First-principles data

With HSE06, on the structure from r2SCAN+U, of the electrons alone, at long wavelengths, we obtain for FeO₆V₂ [No. 15] a Δn of 0.051 and a refractive index of 2.074. With G₀W₀@r2SCAN, with spin-orbit coupling where it matters, averaged at 300 K, over all directions, we obtain for HfS₃Sn [No. 62] a mean G₀W₀ electron effective mass of 0.64 m_e. With Boltzmann equation in r2SCAN+U, we obtain for O₂V(M1) [No. 14] (remark: without scattering by spins) a κ_lat anisotropy ratio (max/min) at 300 K from BTE calculations using r2SCAN with a Hubbard U correction of 1.30, a lattice thermal conductivity along the least conductive direction at 300 K (BTE, r2SCAN+U) of 4.73 W/m·K and an average lattice thermal conductivity at 300 K (r2SCAN+U) of 5.35 W/m·K. Experimentally, it has a thermal conductivity of 3.5 W/(m K) (polycrystal, 99% dense, 295 K, laser flash). Calculations on YMn8Fe4 [Cm] with r2SCAN meta-GGA yield a ΔEf of 0.0 eV per atom. Calculations on the (11-21) surface of PrAuCd [P-62m] with r2SCAN meta-GGA yield a surface energy σ of 0.9 J/m². With a fit to the RPA's screening (on r2SCAN's bands), we obtain for TlErS2 [R-3m] a screening wave vector of 1.24 Å⁻¹. With r2SCAN meta-GGA, we obtain for Fe₈Zn [No. 139] a volume per atom of 12 Å3/atom. With HSE06 hybrid DFT, we obtain for In₄P₆S₁₈ [No. 14] a calculated energy gap of 2.5 eV. With the Boltzmann equation for a metal (on r2SCAN's electron-phonon coupling, with PBEsol's spin-orbit correction), we obtain for Ag₃Au₄ [No. 71] an electron mean free path λ (300 K) of 29.6 nm, a resistivity due to electron-phonon scattering at 300 K of 3.67 micro-ohm cm, an electrical resistivity of a square nanowire 8 nm wide at 300 K (r2SCAN, with any SOC correction) of 12.4 micro-ohm cm, a r2SCAN Drude scattering time τ of electrons at 300 K, including any SOC correction of 22.0 fs, a ρ_max/ρ_min over directions (r2SCAN, SOC-corrected where applicable) of 1.28 and a phonon-limited resistivity at 300 K along the most conductive direction (r2SCAN, with any spin-orbit correction) of 3.33 micro-ohm cm. Calculations on CuMnO₃SSr₂ [No. 129] with r2SCAN meta-GGA yield a T_vis (daylight, 10 nm thick film) of 84 %, a plasmonic quality factor −ε1/ε2 at 633 nm of 0.00, a spectral reflectance at 633 nm of 16 %, a polarised reflectance contrast ΔR at 633 nm of 0 points, a ⟨ε2^inter⟩ (λ = 800–2500 nm) of 2.5 and an average 700–1350 nm optical absorption per particle volume for a small spherical nanoparticle in water of 4.3 μm² per μm³. With r2SCAN+U, we obtain for Fe₃Na₅O₁₀Sb₂ [No. 1] (remark: the magnetic order is undecided) a net magnetic moment μ of 0.2 μB/atom. With r2SCAN+D4, we obtain for alpha-GeSe [Pnma] a phonon frequency with the largest IR intensity of 166 cm⁻¹, a band strength A of the most intense infrared absorption of 211 km/mol per formula unit, a total integrated infrared absorption intensity per unit volume of 10.81 km/mol per Å³, a strength of the most intense infrared absorption line normalised to the summed strength of all lines of 41 % and a highest Γ-point phonon frequency without LO–TO splitting of 238 cm⁻¹. Experiment gives GeSe (gamma, hexagonal layered, P63mc) a highest zone-centre phonon of 269 cm⁻¹ (Raman spectroscopy). Calculations on Se₂TeY₂ [No. 71] with ensemble Monte Carlo (on r2SCAN's valleys corrected by HSE06) yield an electron drift velocity under an applied field of 100 kV/cm of 0.70 10⁷ cm/s. With DD-r2SCANH with spin-orbit coupling, we obtain for Ba₄Nb₂O₉ [No. 176] a difference between the lowest direct and fundamental band gaps (E_dir − Eg) in DD-r2SCANH of 0.00 eV. Calculations on cubic BaO₃Sn [No. 221] with r2SCAN meta-GGA yield a lattice thermal conductivity along the most conductive direction at 300 K (BTE, r2SCAN) of 8.42 W/m·K. With Boltzmann equation in r2SCAN+U, we obtain for NiO₆V₂ [No. 2] (remark: without scattering by spins) a lattice thermal conductivity anisotropy κ_max/κ_min at 300 K (r2SCAN+U) of 1.47, a lattice thermal conductivity κl along the lowest-conductivity direction, calculated with r²SCAN+U at 300 K of 4.65 W/m·K and an orientation-averaged phonon thermal conductivity at T = 300 K from r²SCAN+U Boltzmann transport calculations of 5.79 W/m·K. With r2SCAN meta-GGA, we obtain for the (001) facet of SnTe₅ [No. 10] a surface energy σ of 0.1 J/m². With HSE06 hybrid DFT, we obtain for Br₅K₂Mn [No. 63] a calculated energy gap of 1.6 eV. With HSE06 with spin-orbit coupling, we obtain for CaO₂ [No. 139] an energy gap Eg from HSE06 with spin-orbit interaction of 5.07 eV and a HSE06 topological band gap of 0.00 eV. Calculations on double perovskite Ba₂MgMoO₆ with r2SCAN+rVV10 yield a net magnetic moment μ of 0.0 μB/atom. Calculations on the (210) surface of Ga3AlBi4 [P-43m] with r2SCAN meta-GGA yield a surface energy σ of 0.5 J/m². With Boltzmann equation in the hybrid HSE06, we obtain for MgO₃Zr [No. 161] a relative weight of the Wigner coherence term in κ_lat at 300 K (BTE with the HSE06 hybrid functional) of 3.72 %, a HSE06 Boltzmann-transport lattice thermal conductivity anisotropy (highest/lowest direction) at 300 K of 1.12, a κL along the lowest-κ direction at 300 K (HSE06, BTE) of 9.89 W/m·K, a mean relative phonon linewidth at 300 K (HSE06) of 1.6 % and a direction-averaged lattice thermal conductivity κ_lat at 300 K from the HSE06 phonon BTE of 10.30 W/m·K. Calculations on Ag2CdGeTe4 [I-4] (temperature: 300) with Boltzmann equation in PBEsol (remark: without scattering by electrons) yield an average phonon thermal conductivity at 300 K from Boltzmann transport with the PBEsol functional of 1.39 W/m·K, a lattice thermal conductivity along the least conductive direction at 300 K (BTE, PBEsol) of 1.39 W/m·K and a ratio of κph in the most conductive direction to that in the least conductive (300 K, Boltzmann equation, PBEsol) of 1.02. Calculations on Y4Co3Ga16 [P4/mmm] with r2SCAN meta-GGA yield a volume per atom of 17 Å3/atom.